Calculations on cubic Ga$_{4}$PSb$_{3}$ [P$\bar{4}$3m, no. 215] with GGA-PBE yield a density of 5.095 g/cm³, an average nearest-neighbour interatomic distance of 2.542 angstrom, an a of 6.037 angstrom, an average nearest-neighbor distance around Sb (CN = 4) of 2.667 angstrom and an average nearest-neighbor distance around P (CN = 4) of 2.468 angstrom.
Experimentally, TiO2 (rutile, P42/mnm) has a mean surface energy of 2.2 J/m² (surface enthalpy). With SevenNet-0 (machine-learned potential), we obtain for the (100) facet of titanium dioxide(B) (5.8 Å film) a surface formation energy of 0.40 J/m².
With r²SCAN, we obtain for orthorhombic HfN$_{4}$TiZr$_{2}$ [Pmm2, no. 25] an a of 3.175 angstrom, a lattice parameter b of 4.502 angstrom and a unit cell dimension c of 6.358 angstrom.
With GGA-PBEsol, we obtain for monoclinic Al$_{2}$GaInN$_{4}$ [Cm, no. 8] a hole effective mass (harmonic mean over directions) of 0.602 m_0.
With GGA-PBEsol, we obtain for a neutral Te vacancy in alpha-MnTe [P63/mmc] (36-atom cell) a density of states within about 0.4 eV of the Fermi energy of 0.334 states/eV per atom, a spin polarization ratio near the Fermi energy of -0.32 %, a total spin magnetic moment of the cell of 0.272 μ_B and a largest on-site spin moment of 4.116 μ_B.
With DFT-LDA, we obtain for neutral antisite Al on the Li sublattice in tetragonal lithium aluminum hydride [I4$_{1}$/a, no. 88] (60-atom cell) a calculated largest eigenvalue gap in the neighborhood of the Fermi level of 2.178 eV and a calculated ε(lowest unoccupied) − ε(highest occupied) of 0.825 eV.
When bulk SnS1.25Se0.75 (alloy, P-3m1) is measured, the optical gap is 1.71 eV (300 K, piezoreflectance). With HSE06@PBE, we obtain for a two-dimensional crystal of trigonal S$_{5}$Se$_{3}$Sn$_{4}$ [P3m1, no. 156] (2 layers) a calculated minimum direct band gap of 1.564 eV.
With DFT-LDA, we obtain for the (001) monoclinic CuNi$_{3}$Pt$_{2}$ surface [P2/m, no. 10] (6.2 Å film) a density of states within about 0.2 eV of the Fermi energy of 2.181 states/eV per atom.
Calculations on Au on the Mg site in hexagonal C$_{2}$MgY$_{2}$ [P$\bar{6}$m2, no. 187] (1 in 7) with r²SCAN (remark: doubtful: the average over energy may be far from the value at the Fermi level itself, and can even change the other way) yield a density of states within about 0.4 eV of the Fermi energy of 0.265 states/eV per atom.
Experimentally, NbN (P-6m2) has a = 2.94, c = 2.79 Å (diffraction). Calculations on WC-type niobium nitride [P$\bar{6}$m2, no. 187] with GGA-PBE yield an a of 2.960 angstrom and a unit cell dimension c of 2.881 angstrom.
Calculations on a two-dimensional crystal of orthorhombic Ge$_{2}$SeTe [Pmc2$_{1}$, no. 26] (1 layer) with DFT-LDA yield an electron affinity of 3.72 eV.
With vdW-DF2, we obtain for L12 Au$_{3}$Pd (remark: doubtful) a density of states within about 0.2 eV of the Fermi energy of 0.340 states/eV per atom.
With r²SCAN, we obtain for the (010) surface of Pt3NiSi4 [P21/m] (3.5 Å film) a surface formation energy of 1.31 J/m².
With GGA-PBE, we obtain for monoclinic Al$_{2}$In$_{4}$N$_{3}$P$_{3}$ [Cm, no. 8] a density of 4.764 g/cm³, an average nearest-neighbour interatomic distance of 2.144 angstrom, an a of 6.478 angstrom, a lattice parameter b of 11.22 angstrom, a unit cell dimension c of 6.214 angstrom and a lattice angle β of the conventional cell of 90.09 deg.
With r²SCAN, we obtain for orthorhombic Sn$_{2}$TiZr [Pmn2$_{1}$, no. 31] a density of states within about 0.2 eV of the Fermi energy of 0.347 states/eV per atom.
Calculations on the (001) cubic sodium selenoantimonate surface (18.5 Å film) with PBE0@PBE yield a valence band maximum below the vacuum level of 6.63 eV.